{"compound": "InPa3N6", "space_group": "Cmc21", "method": "r²SCANh", "remark": "without LO-TO splitting", "highest zone-center phonon frequency [cm-1]": 707}
{"compound": "Al2Zr5O13", "space_group": "P2/m", "method": "r²SCANh", "remark": "without LO-TO splitting", "highest zone-center phonon frequency [cm-1]": 1106}
{"compound": "TiO2", "space_group": "Pbcn", "method": "r²SCANh", "remark": "without LO-TO splitting", "highest zone-center phonon frequency [cm-1]": 839, "experiment": "TiO2 (rutile, P42/mnm): highest zone-centre phonon 826 cm⁻¹ (single crystal, B2g mode)"}
{"compound": "ordered LaGa1.5Al0.5N3", "space_group": "P1", "method": "DFT-PBEsol", "remark": "without LO-TO splitting", "highest zone-center phonon frequency [cm-1]": 708}
{"compound": "Li13I17", "space_group": "Fmm2", "method": "r²SCAN+D4", "remark": "without LO-TO splitting", "highest zone-center phonon frequency [cm-1]": 405}
{"compound": "Hg3SnO2F6", "space_group": "R-3m", "method": "B3LYP", "remark": "without LO-TO splitting", "highest zone-center phonon frequency [cm-1]": 561}
{"compound": "ordered ZnI2.5Cl0.5", "space_group": "P21/m", "method": "r²SCANh", "remark": "without LO-TO splitting", "highest zone-center phonon frequency [cm-1]": 299}
{"compound": "ZnAlON", "space_group": "I41md", "method": "r²SCANh", "remark": "without LO-TO splitting", "highest zone-center phonon frequency [cm-1]": 771}
{"compound": "ordered Ba0.125Sr0.875AcGaTiO6", "space_group": "F-43m", "method": "PBE0", "remark": "without LO-TO splitting", "highest zone-center phonon frequency [cm-1]": 809}
{"compound": "BeGaAsTe", "space_group": "P3m1", "method": "r²SCAN+rVV10", "remark": "without LO-TO splitting", "highest zone-center phonon frequency [cm-1]": 525}
{"compound": "Li5Cu3Ti3GeO12", "space_group": "P-1", "method": "r²SCAN+U", "remark": "without LO-TO splitting", "highest zone-center phonon frequency [cm-1]": 761}
{"compound": "TiTaVO6", "space_group": "P-421m", "method": "DFT-r2SCAN", "remark": "without LO-TO splitting", "highest zone-center phonon frequency [cm-1]": 833}
{"compound": "LiVO3", "space_group": "P21/c", "method": "DFT-r2SCAN", "remark": "without LO-TO splitting", "highest zone-center phonon frequency [cm-1]": 1038}
{"compound": "Hf3GeO8", "space_group": "I-42m", "method": "DFT-r2SCAN", "remark": "without LO-TO splitting", "highest zone-center phonon frequency [cm-1]": 771}
{"compound": "ordered W0.5Mo0.5O3", "space_group": "P21/c", "method": "r²SCAN+U", "remark": "without LO-TO splitting", "highest zone-center phonon frequency [cm-1]": 1052}
{"compound": "Pa3Rh3Sb4", "space_group": "I-43d", "method": "DFT-r2SCAN", "remark": "without LO-TO splitting", "highest zone-center phonon frequency [cm-1]": 213}
{"compound": "eta-AlF3", "method": "DFT-r2SCAN", "remark": "without LO-TO splitting", "highest zone-center phonon frequency [cm-1]": 649}
{"compound": "TiSnO3", "space_group": "R3m", "method": "DFT-HSE06", "remark": "without LO-TO splitting", "highest zone-center phonon frequency [cm-1]": 627, "experiment": "TiSnO3 (R-3): highest zone-centre phonon 706 cm⁻¹ (powder, 300 K, Raman)"}
{"compound": "K3TaSeS3", "space_group": "R3m", "method": "r²SCAN+rVV10", "remark": "without LO-TO splitting", "highest zone-center phonon frequency [cm-1]": 431}
{"compound": "MgZn3Si3As6S", "space_group": "R3", "method": "r²SCANh", "remark": "without LO-TO splitting", "highest zone-center phonon frequency [cm-1]": 409}
{"compound": "BiAsO2S", "space_group": "P21/c", "method": "r²SCAN+D4", "remark": "without LO-TO splitting", "highest zone-center phonon frequency [cm-1]": 709}
{"compound": "MgGa6Al5Nb3O24", "space_group": "Cm", "method": "r²SCANh", "remark": "without LO-TO splitting", "highest zone-center phonon frequency [cm-1]": 866}
{"compound": "Li2SnS2", "space_group": "P-3m1", "method": "DFT-r2SCAN", "remark": "without LO-TO splitting", "highest zone-center phonon frequency [cm-1]": 348}
{"compound": "Cu3TaSe4", "space_group": "P-43m", "method": "B3LYP", "remark": "without LO-TO splitting", "highest zone-center phonon frequency [cm-1]": 274}
{"compound": "ordered ScTa0.25Nb0.75O4", "space_group": "Pmm2", "method": "DFT-PBEsol", "remark": "without LO-TO splitting", "highest zone-center phonon frequency [cm-1]": 817}
{"compound": "MnV5O12", "space_group": "Pm", "method": "r²SCAN+U", "remark": "without LO-TO splitting", "highest zone-center phonon frequency [cm-1]": 825}
{"compound": "Li5Sc4WIr4CuSn5", "space_group": "I-4", "method": "r²SCANh", "remark": "without LO-TO splitting", "highest zone-center phonon frequency [cm-1]": 420}
{"compound": "MgSi2B2O8", "space_group": "Pnma", "method": "DFT-r2SCAN", "remark": "without LO-TO splitting", "highest zone-center phonon frequency [cm-1]": 1280}
{"compound": "Li2SrCa2Ge2Te4Se2", "space_group": "R-3m", "method": "r²SCAN+rVV10", "remark": "without LO-TO splitting", "highest zone-center phonon frequency [cm-1]": 334}
{"compound": "Ti3SnO8", "space_group": "P2/m", "method": "B3LYP", "remark": "without LO-TO splitting", "highest zone-center phonon frequency [cm-1]": 779}
{"compound": "Cu2ZnTiS4", "space_group": "P-42m", "method": "HSEsol", "remark": "without LO-TO splitting", "highest zone-center phonon frequency [cm-1]": 444}
{"compound": "LaZrNbO6", "space_group": "P312", "method": "PBE0", "remark": "without LO-TO splitting", "highest zone-center phonon frequency [cm-1]": 737}